Computed values

## SrErCuFeO5(103) surface in #99
r2SCAN+U results
remark: may be polar
surface energy σ: 1.16 J m-2

## Hf8CoPd9Sn8 in #216
r²SCAN results
shear modulus μ: 54 GPa
Young's modulus (Y): 144 GPa

## CrAgAl2 in #51
r²SCAN results
formation enthalpy: -0.11 eV/atom

## Sr3PtTe4 in R-3m
r²SCAN results
ρ: 6.11 g/cm3
formation energy ΔE_cp relative to the most competing phases: 276 meV/atom
cohesive energy (E_coh): 3.87 eV/atom
D(E_F): 0.23 per eV per atom

## RuIrO5 in P42/mnm
r2SCAN+rVV10 results
remark: the magnetic order is undecided
net spin moment: 0.00 μ_B/atom

## LaCu3FeTc3O12 in R-3
r2SCAN+U, by a search for non-collinear orders results
net moment μ_net with unconstrained spin directions: 0.10 μB per formula unit

## Hf2Ti3N4 in #164
r²SCAN results
shear modulus μ: 142 GPa
Young's modulus (Y): 356 GPa

## Ca3Ti3Cu4 in #59
r²SCAN results
volume per atom: 20.9 A^3/atom

## Ta(CN2)N in #6
r2SCAN+rVV10 results
volume per atom: 12.6 A^3/atom

## Cr3SiP2 in #62, no spin
r²SCAN results
volume per atom: 12.2 A^3/atom

## Ba2Sr2Mn2TaSbO11F in #80
HSE06 results
calculated direct gap E_g^dir: 1.60 eV

## K2VO2S in #63
r2SCAN+rVV10 results
remark: the magnetic order is undecided
net spin moment: 0.17 μ_B/atom

## NO2 in #62
HSE06 results
calculated direct gap E_g^dir: 3.06 eV

## Mn2SnGe in #59
r²SCAN results
ρ: 6.82 g/cm3
formation energy ΔE_cp relative to the most competing phases: 75 meV/atom
cohesive energy (E_coh): 3.46 eV/atom
D(E_F): 0.31 per eV per atom

## SrB4O7 in #5
HSE06 results
calculated E_g: 9.09 eV
measured: SrB4O7 (orthorhombic Pmn21): optical gap 10.33 eV (optical absorption edge)

## CaCoCrWSe6 in #2
r²SCAN results
volume per atom: 21.9 A^3/atom

## RuIr11 in P-1
r²SCAN results
volume per atom: 14.1 A^3/atom

## Ga2IrO5 in C2/c
r²SCAN results
remark: the magnetic order is undecided
net spin moment: 0.02 μ_B/atom

## In3NbS6 in #11
r2SCAN+rVV10 results
formation enthalpy: -0.91 eV/atom

## Rh2Al2Bi in #12, no spin
r2SCAN+rVV10 results
calculated E_g: 0.00 eV

## YInN2 in Pna21
r²SCAN results
ρ: 5.76 g/cm3
formation energy ΔE_cp relative to the most competing phases: 121 meV/atom
cohesive energy (E_coh): 4.93 eV/atom

## Mg3MoN4 in #12
r²SCAN results
formation enthalpy: -0.76 eV/atom

## CaY2O4 in I-42d
r²SCAN results
shear modulus μ: 50 GPa
Young's modulus (Y): 132 GPa

## CaCoC in #131
r²SCAN results
remark: the magnetic order is undecided
largest atom-resolved magnetic moment: 1.42 μB
J_s: 0.25 T
absolute spin polarisation at the Fermi level: 52 %